When Hf$_{2}$GeSiO$_{8}$ (Pm, No. 6) is calculated with SCAN (remark: doubtful: it includes the strain energy of another functional's geometry), the formation enthalpy is -3.0 eV atom⁻¹.
When CdCl2-type NiCl$_{2}$ is calculated with rev-vdW-DF2, the single-crystal elastic constant C44 is 6.57 GPa, the largest on-site spin moment is 1.422 μB and the Poisson's ratio (Hill) is 0.277. In experiments on it, the ordered moment is 2.11 μB (CdCl2 type, for Ni).
When W2Mo2S7Se (Pm) (-1% uniaxial strain along [010]) is calculated with PBE+D3(BJ), the volume is 18 Å3/atom.
When Ba2CuTeO6 (I4/m) (with the lattice vectors of Sr2CuTeO6) is calculated with PBEsol, the ⟨d$_{NN}$⟩ is 2.071 Å and the mean distance between the barium site and the 8 closest atoms is 2.733 Å.
We ran vdW-DF-cx on Li$_{8}$PtO$_{6}$ (R$\bar{3}$, No. 148) (at 2.5 GPa) and found that its computed bandgap is 2.2 eV.
We ran GFN1-xTB (tight binding) on Si$_{7}$C$_{6}$Ge (R3m, No. 160) (at 6 GPa) and found that its volume is 12 Å3/atom.
When LuAgS$_{2}$ (I4$_{1}$/amd, No. 141) ((100)-plane biaxial strain: +1.6%, cell clamped out of plane) is calculated with r2SCAN, the electron effective mass is 0.28 m_e.
We ran MACE-MPA-0 (machine-learned potential) on PbGe$_{3}$O$_{8}$ (Cmmm, No. 65) and found that its formation enthalpy is -1.5 eV atom⁻¹.
When MgZnSe$_{2}$ (P3m1, No. 156) is calculated with PET-OMat-S (machine-learned potential), the min. optical phonon freq. at Γ (imag. as negative) is 53.23 cm^-1.
When Cd$_{2}$As$_{3}$I (C2/c, No. 15) (+3% (001) biaxial strain) is calculated with PBE, the electron effective mass is 0.28 m_e.
When Zr$_{3}$N (R$\bar{3}$c, No. 167) (-1.5% (0001) biaxial strain) is calculated with PET-OMAD-S (machine-learned potential), the strain energy is 5.738 meV atom⁻¹ and the ⟨σ$_{∥}$⟩ (tension positive) is -3.549 GPa.
We ran PBEsol on Ti6VC2N5 (R3m) (+1% biaxial strain in the (0001) plane) and found that its cell parameter a is 3.012 Å, its lattice parameter c is 50.65 Å, its D$_{calc}$ is 5.410 g/cm³, its ⟨d$_{NN}$⟩ is 2.102 Å, its shortest V–neighbor distance in the first coordination shell is 2.061 Å and its longest V–X distance (X = first-shell neighbor) is 2.102 Å.
We ran LDA on Ga$_{2}$PAs (P3m1, No. 156) and found that its electron effective mass is 0.10 m_e.
We ran PET-OMAD-S+D3(BJ) (machine-learned potential) on trigonal Te (P3$_{2}$21, No. 154) (uniaxial [11$\bar{2}$0] strain of +1.6%) (remark: doubtful) and found that its volume is 30 Å3/atom. When unstrained Te (P3121) is measured, the volume is 33.94 Å³/atom (diffraction).
We ran GW (G0W0 from LDA) on ZnTe and found that its computed lowest direct bandgap is 1.740 eV. When it is measured, the band gap is 2.26 eV.
We ran PBEsol+D3(BJ) on β-GaS (-1.5% (0001) biaxial strain) and found that its volume is 20 Å3/atom. As measured, unstrained GaS (P63/mmc) has a volume of 21.57 Å³/atom (diffraction).
We ran PBE on cubic perovskite CaZrO$_{3}$ (remark: without LO-TO splitting) and found that its highest phonon wavenumber at q = 0 (without LO–TO splitting) is 582 cm^-1.
When Ru$_{2}$Cl$_{3}$I$_{3}$ (Amm2, No. 38) is calculated with PET-OMat-S (machine-learned potential) (remark: doubtful: it includes the strain energy of another functional's geometry), the formation enthalpy is -0.5 eV atom⁻¹.
We ran LDA (VWN) on SnMoSe$_{4}$ (P$\bar{6}$m2, No. 187) (+0.75% (0001) biaxial strain) and found that its DOS within ~0.2 eV of E$_{F}$ is 0.323 states/eV per atom.
When Ba$_{2}$BiNbO$_{6}$ (P4/mmm, No. 123) is calculated with r2SCAN, the volume is 16 Å3/atom.
We ran PET-MAD-S 1.6 (machine-learned potential) on Nb2CN (R-3m) (+0.8% uniaxial strain along [0001]) and found that its min. optical phonon freq. at Γ (imag. as negative) is 155.8 cm^-1.
When SrTiO$_{3}$ (Imma, No. 74) (uniaxial [100] strain of -1.5%) is calculated with PBEsol, the volume is 12 Å3/atom. Measurements on unstrained SrTiO3 (Pm-3m) find a volume of 11.85 Å³/atom (diffraction).
We ran optB88-vdW on anatase-type SnO$_{2}$ and found that its volume is 14 Å3/atom. Experiment gives SnO2 (P42/mnm) a volume of 11.92 Å³/atom (diffraction).
We ran PBEsol on CsCl-type RuAl and found that its DOS within ~0.2 eV of E$_{F}$ is 0.773 states/eV per atom and its average band velocity magnitude at E$_{F}$ is 5.719 10⁵ m/s.